SevenNet-l3i5 (machine-learned potential) run on YSiGeNbO8 (I-4m2) finished: shear modulus (Hill average) = 80.76 GPa, Young's modulus (Hill average) = 212.8 GPa, elastic constant C11 = 346.0 GPa, elastic constant C12 = 81.72 GPa, elastic constant C13 = 130.3 GPa, elastic constant C33 = 387.0 GPa
vdW-DF-cx run on TiO2 (P4_2/nmc) finished: volume = 9.8 Å³ per atom [measured: TiO2 (P42/mnm): volume = 10.41 Å³/atom (diffraction)]
PET-OMAD-S (machine-learned potential) run on PdCs2C2 (P-3m1) finished: elastic constant C44 = 3.03 GPa, Poisson's ratio (Hill average) = 0.337
HSE06@PBE run on Ga3PAsSb (Imm2), -0.5% biaxial strain parallel to (001) finished: calculated smallest direct gap = 1.018 eV
DFT (PBEsol) run on NbFe3 (Fm-3m), on the lattice of NbW3 finished: lowest optical phonon at the zone centre (negative if imaginary) = 119.6 cm⁻¹
DFT (LDA) run on Ti2RbCP (P4mm) finished: formation energy = -0.43 eV per atom
HSE06@PBE run on In2BP2As (Imm2) finished: calculated band gap = 0.96 eV
DFT (PBEsol) run on Mg2CuAuSi2 (F222) finished: density of states within about 0.2 eV of the Fermi level = 0.375 states/eV per atom